Within HSE06@PBE, monoclinic SiGe5N8 [Pm, no. 6] (+1% biaxial strain in the (001) plane) is found to have a theoretical electronic band gap of 3.99 eV.
Within MACE-MPA-0 (machine-learned potential), CoNi4Si10 [R-3m] (+2% uniaxial strain along [0001]) is found to have a volume of 13.4 A^3/atom.
tetragonal ZnNdSbO [P4/nmm, no. 129] (-1.5% biaxial strain in the (001) plane) was studied in DFT (LDA), where its perpendicular strain ε_⊥ along the (001) normal equals 1.725 %.
tetragonal yttrium niobate [P-4m2, no. 115] was studied in DFT-PBE, where its cell parameter a equals 3.584 Å, its cell parameter along the c axis equals 5.437 Å, its D_calc equals 5.845 g/cm³ and its average nearest-neighbor distance equals 2.091 Å. Experimentally, YNbO4 (C2/c) has a density of 5.52 g/cm³.
Within DFT (LDA), monoclinic ZrHf2S6 [C2/m, no. 12] (-1% biaxial strain in the (001) plane) is found to have a reciprocal of the direction-averaged inverse hole effective mass of 0.592 m₀.
hexagonal Ga3Ni2PtZr3 [P-62c, no. 190] was studied in DFT-PBE, where its heat of formation equals -0.74 eV/atom.
trigonal Co8TiNb2Ta [P3m1, no. 156] was studied in SevenNet-0 (machine-learned potential), where its arithmetic mean of the Voigt and Reuss shear moduli equals 48.13 GPa, its Young's modulus E in the Hill approximation equals 134.2 GPa, its single-crystal elastic constant C11 equals 295.1 GPa, its single-crystal elastic constant C12 equals 179.9 GPa, its single-crystal elastic constant C13 equals 166.5 GPa and its single-crystal elastic constant C33 equals 294.9 GPa.
Within DFT-HSE06, tetragonal tantalum tetratelluride [P4/mcc, no. 124] is found to have a theoretical electronic band gap of 0.00 eV. When it is measured, the band gap is 0 eV (metallic, no gap).
hexagonal Mn2SrBaO6 [P-6m2, no. 187] (+1.2% uniaxial strain along [1-100]) was studied in DFT-r2SCAN (remark: not the ground state), where its volume equals 13.2 A^3/atom.
cubic CaLi6Cl8 [Fm-3m, no. 225] was studied in DFT-PBEsol, where its heat of formation equals -1.97 eV/atom.
monoclinic CrMoSe6 [Pm, no. 6] (at 1.5 GPa) was studied in DFT (LDA) (remark: doubtful), where its density of states N(E) averaged over approximately E_F ± 0.2 eV equals 0.328 states/eV per atom.
monoclinic ZnCd3Se2Te2 [Cm, no. 8] (-3% uniaxial strain along [001]) was studied in Stillinger-Weber (force field), where its volume equals 28.9 A^3/atom.
tetragonal VTaO5 [I4mm, no. 107] was studied in DFT-PBEsol, where its cell parameter a equals 5.098 Å, its cell parameter along the c axis equals 9.174 Å, its D_calc equals 4.343 g/cm³ and its average nearest-neighbor distance equals 1.801 Å.
rhombohedral Pd6CoPt [R-3m, no. 166] was studied in DFT-PBEsol, where its density of states N(E) averaged over approximately E_F ± 0.2 eV equals 1.387 states/eV per atom, its spin polarisation near the Fermi level equals -29.63 % and its maximum site-projected spin moment equals 2.187 μB.
fcc cobalt was studied in DFT-PBEsol, where its density of states N(E) averaged over approximately E_F ± 0.2 eV equals 1.121 states/eV per atom, its Fermi-surface average of v_F equals 3.856 10⁵ m/s, its spin polarisation near the Fermi level equals -73.17 %, its arithmetic mean of the Voigt and Reuss shear moduli equals 120.3 GPa, its Young's modulus E in the Hill approximation equals 311.0 GPa and its single-crystal elastic constant C11 equals 344.5 GPa. Experiment gives Co (Fm-3m) a Young's modulus of 199.7 GPa (β (fcc), 298 K) and a C11 of 225 GPa (298 K). Experiment gives Co (hcp (A3), P63/mmc) a shear modulus of 79.92 GPa.
HfGeSi2O8 [P2] was studied in LAK (remark: doubtful: it includes the strain energy of another functional's geometry), where its energy relative to the C222 ordering equals -11.42 meV per atom.
cubic tantalum [Im-3m, no. 229] was studied in DFT-PBE, where its density of states N(E) averaged over approximately E_F ± 0.2 eV equals 1.306 states/eV per atom and its Fermi-surface average of v_F equals 6.105 10⁵ m/s.
Within PET-OMAD-S (machine-learned potential), ZnCdV2O7 [C2/m] (C2 order with 67% unlike pairs) is found to have a compression modulus of 94 GPa.
Within DFT-PBE, tetragonal Ni3PtRu4 [P4/mmm, no. 123] (on the lattice of Fe4PtNi3) is found to have a density of states N(E) averaged over approximately E_F ± 0.2 eV of 1.260 states/eV per atom.
Within MACE-MPA-0 (machine-learned potential), tetragonal Ni2CaP2 [I4/mmm, no. 139] (+1.2% uniaxial strain along [001]) is found to have a volume of 14.4 A^3/atom.
Al2CTe [R3m] was studied in DFT-r2SCAN, where its reciprocal of the direction-averaged inverse hole effective mass equals 0.284 m₀.
Within DFT-r2SCAN, monoclinic InAlGa2S6 [Cm, no. 8] is found to have a volume of 20.9 A^3/atom.
Within DFT-PBEsol, delafossite CoPdO2 [R-3m, no. 166] is found to have a volume of 10.1 A^3/atom.
trigonal Al2ZnSiO6 [P-3m1, no. 164] was studied in optB88-vdW, where its effective mass of electrons equals 0.45 m₀.